DFT results

YFe4Al8 (space group I4/mmm) by r2SCAN meta-GGA → shear modulus 88.7 GPa, Young's modulus 213 GPa, Poisson ratio 0.20, density 4.62 g/cm³, hydrostatic bulk modulus 118 GPa, universal anisotropy index 0.27
Ca2IrGe2 (space group C2/m) by r2SCAN meta-GGA → shear modulus 47.2 GPa, Young's modulus 116 GPa, Poisson ratio 0.23, density 6.47 g/cm³, hydrostatic bulk modulus 70.3 GPa, universal anisotropy index 0.28
BaPtS$_6$ (space group P$\bar{1}$) by r2SCAN+rVV10 → shear modulus 10.2 GPa, Young's modulus 26.8 GPa, Poisson ratio 0.31, density 3.74 g/cm³, hydrostatic bulk modulus 21.0 GPa, universal anisotropy index 9.0
SrPdZn$_2$ (space group Cmcm) by r2SCAN meta-GGA → shear modulus 18.5 GPa, Young's modulus 49.0 GPa, Poisson ratio 0.32, density 6.26 g/cm³, hydrostatic bulk modulus 44.6 GPa, universal anisotropy index 0.41
La$_2$Cu$_7$Al (space group P$\bar{4}$m2) by r2SCAN meta-GGA → shear modulus 15.9 GPa, Young's modulus 45.1 GPa, Poisson ratio 0.42, density 7.16 g/cm³, hydrostatic bulk modulus 91.3 GPa, universal anisotropy index 3.2
HfPdPt$_6$ (space group P4/mmm) by r2SCAN meta-GGA → shear modulus 88.5 GPa, Young's modulus 237 GPa, Poisson ratio 0.34, density 19.3 g/cm³, hydrostatic bulk modulus 248 GPa, universal anisotropy index 0.34
magnesium tantalate (MgTa$_2$O$_6$) (space group Pbcn) by r2SCAN meta-GGA → shear modulus 83.8 GPa, Young's modulus 213 GPa, Poisson ratio 0.27, density 7.84 g/cm³, hydrostatic bulk modulus 155 GPa, universal anisotropy index 0.19; vs experimental value: MgTa2O6 (P42/mnm): bulk modulus = 205.8 GPa (powder, high-pressure synchrotron X-ray diffraction)
CaNi$_2$TeO$_6$ (space group R3) by r2SCAN+U → shear modulus 70.6 GPa, Young's modulus 184 GPa, Poisson ratio 0.30, density 5.52 g/cm³, hydrostatic bulk modulus 153 GPa, universal anisotropy index 0.18
Al$_2$SiO$_5$ (space group Pnnm) by r2SCAN meta-GGA → shear modulus 97.9 GPa, Young's modulus 244 GPa, Poisson ratio 0.24, density 3.15 g/cm³, hydrostatic bulk modulus 156 GPa, universal anisotropy index 0.21; vs experimental value: shear modulus = 99.1 GPa (andalusite, 298 K, Voigt-Reuss-Hill average), Poisson's ratio = 0.246 (andalusite, single crystal, 298 K, Hill average from single-crystal elastic constants, Brillouin scattering), density = 3.145 g/cm³ (andalusite, natural chiastolite, crystal density), bulk modulus = 165.9 GPa (andalusite, single crystal, Voigt average from single-crystal constants, Brillouin scattering); Al2SiO5 (sillimanite, Pnma): Young's modulus = 236 GPa (single crystal, isotropic average)
ordered Hg$_{0.2}$Cd$_{0.8}$S (space group R3m) by r2SCAN+rVV10 → shear modulus 15.4 GPa, Young's modulus 42.7 GPa, Poisson ratio 0.39, density 5.35 g/cm³, hydrostatic bulk modulus 62.8 GPa, universal anisotropy index 1.5; vs experimental value: Hg0.2Cd0.8S (phase not stated): density = 5.492 g/cm³ (orthorhombic, calculated from X-ray cell)
CuPtPSe$_2$ (space group Cmc2$_1$) by r2SCAN meta-GGA → shear modulus 44.4 GPa, Young's modulus 118 GPa, Poisson ratio 0.33, density 8.03 g/cm³, hydrostatic bulk modulus 114 GPa, universal anisotropy index 0.87
AmMoO4 (space group C2/c) by r2SCAN+U → shear modulus 60.6 GPa, Young's modulus 158 GPa, Poisson ratio 0.30, density 8.61 g/cm³, hydrostatic bulk modulus 128 GPa, universal anisotropy index 0.19
C$_{24}$H$_{16}$Cu$_2$FeI$_4$N$_8$ (space group P$\bar{1}$) by r2SCAN+rVV10 → shear modulus 7.8 GPa, Young's modulus 20.7 GPa, Poisson ratio 0.33, density 2.72 g/cm³, hydrostatic bulk modulus 18.5 GPa, universal anisotropy index 2.7
Ta$_4$CoC$_2$ (space group Cmcm) by r2SCAN meta-GGA → shear modulus 137 GPa, Young's modulus 352 GPa, Poisson ratio 0.28, density 14.5 g/cm³, hydrostatic bulk modulus 268 GPa, universal anisotropy index 0.30
FeNb$_2$Se$_6$ (space group C2/m) by r2SCAN+rVV10 → shear modulus 18.5 GPa, Young's modulus 48.0 GPa, Poisson ratio 0.30, density 6.01 g/cm³, hydrostatic bulk modulus 32.2 GPa, universal anisotropy index 5.8
MnCrSbF$_6$ (space group C2/c) by r2SCAN+U → shear modulus 13.1 GPa, Young's modulus 36.0 GPa, Poisson ratio 0.37, density 3.88 g/cm³, hydrostatic bulk modulus 39.9 GPa, universal anisotropy index 3.1
Zr$_2$Cr$_4$Si$_5$ (space group Ibam) by r2SCAN meta-GGA → shear modulus 109 GPa, Young's modulus 254 GPa, Poisson ratio 0.16, density 5.70 g/cm³, hydrostatic bulk modulus 124 GPa, universal anisotropy index 0.28
Hf2Zr3Ni2 (space group C2/m) by r2SCAN meta-GGA → shear modulus 40.9 GPa, Young's modulus 110 GPa, Poisson ratio 0.34, density 9.20 g/cm³, hydrostatic bulk modulus 117 GPa, universal anisotropy index 0.43
PbCo$_3$(P$_2$O$_7$)$_2$ (space group P2$_1$/c) by r2SCAN+U → shear modulus 46.8 GPa, Young's modulus 121 GPa, Poisson ratio 0.30, density 4.71 g/cm³, hydrostatic bulk modulus 97.3 GPa, universal anisotropy index 0.27
Sb4Te2Se (space group R-3m) by r2SCAN+rVV10 → shear modulus 20.7 GPa, Young's modulus 51.4 GPa, Poisson ratio 0.24, density 6.28 g/cm³, hydrostatic bulk modulus 29.1 GPa, universal anisotropy index 2.3
Ca$_3$(BO$_3$)P (space group P6$_3$/mmc) by r2SCAN meta-GGA → shear modulus 48.8 GPa, Young's modulus 119 GPa, Poisson ratio 0.22, density 2.66 g/cm³, hydrostatic bulk modulus 69.4 GPa, universal anisotropy index 0.38
CaMg$_4$Au (space group Pmma) by r2SCAN meta-GGA → shear modulus 23.2 GPa, Young's modulus 58.9 GPa, Poisson ratio 0.27, density 3.84 g/cm³, hydrostatic bulk modulus 42.6 GPa, universal anisotropy index 1.4
magnesium metagermanate (MgGeO$_3$) (space group Pbca) by r2SCAN meta-GGA → shear modulus 65.7 GPa, Young's modulus 166 GPa, Poisson ratio 0.27, density 4.27 g/cm³, hydrostatic bulk modulus 117 GPa, universal anisotropy index 0.07; vs experimental value: MgGeO3 (ilmenite, R-3): density = 4.97 g/cm³, bulk modulus = 195 GPa (powder, isothermal, diamond anvil cell XRD)
PtC$_4$O$_2$N$_2$H$_{10}$Cl$_2$ (space group P$\bar{1}$) by r2SCAN+rVV10 → shear modulus 7.4 GPa, Young's modulus 19.0 GPa, Poisson ratio 0.29, density 2.94 g/cm³, hydrostatic bulk modulus 14.1 GPa, universal anisotropy index 2.4